Calculated properties

When zirconium diantimonide (ZrSb2) (I4/mcm) is calculated with DFT (PBEsol), the average volume per atom is 23.5 Å³ per atom. In experiments on ZrSb2 (Pnnm), the volume is 24.13 Å³/atom (diffraction). We ran TPSS on YbAgRuSi2 (F222) and found that its density of states within about 0.4 eV of the Fermi energy is 0.536 states/eV per atom. When CuAgSe4O10 (P-1) is calculated with vdW-DF-C09, the average volume per atom is 13.8 Å³ per atom. When Au3PS4 (P-43m) is calculated with r2SCAN-L, the theoretical VBM–CBM gap is 0.00 eV. We ran r2SCAN+D3(BJ) on CaLi2InS4 (I-42m) and found that its average volume per atom is 20.5 Å³ per atom. When In2Ga2SSe3 (Pm) (-3% biaxial strain in the (001) plane) is calculated with DFT (LDA), the average volume per atom is 24.1 Å³ per atom. When NiVF6 (R-3) is calculated with r2SCAN+rVV10 (remark: not the ground state; doubtful: the run may have ended in a false, metastable or unconverged electronic or spin state), the density of states within about 0.2 eV of the Fermi energy is 0.615 states/eV per atom and the spin polarisation in the vicinity of the Fermi level is 100 %. We ran DFT (PBEsol) on NaAg3HfS4 (P-43m) (applied [001]–[110] shear of +1.12%) and found that its energy relative to the unstrained structure is 0.094 meV atom⁻¹ and its shear stress τ is 0.112 GPa. We ran DFT (r2SCAN) on ordered Hf0.5Zr1.5Ag (P4mm) and found that its lowest zone-center optical phonon frequency (negative if imaginary) is 68.60 cm-1. We ran MS1 on BaTiN2 (P4/nmm) and found that its average volume per atom is 16.1 Å³ per atom. When In3AlAs3N (R3m) is calculated with DFT (LDA), the enthalpy of formation is -0.21 eV/atom. We ran AM05 on CsNa2Sc3Se6 (Cm) and found that its average volume per atom is 25.6 Å³ per atom. We ran hybrid DFT (HSE06) on VPd2Cu (P4/mmm) and found that its B0 is 177 GPa. When Sn2S3Te (Pmn21) is calculated with rVV10, the density of states within about 0.4 eV of the Fermi energy is 0.221 states/eV per atom. We ran DFT (r2SCAN) on Ca3La3Al2GaSi3 (C2) and found that its average distance from Ga to its 2 nearest neighbors is 2.580 Å and its average distance from Al to its 2 nearest neighbors is 2.564 Å. We ran BEEF-vdW on 1T-niobium(IV) telluride and found that its density of states within about 0.2 eV of the Fermi energy is 0.714 states/eV per atom and its mean carrier speed at the Fermi energy is 4.062 10⁵ m/s.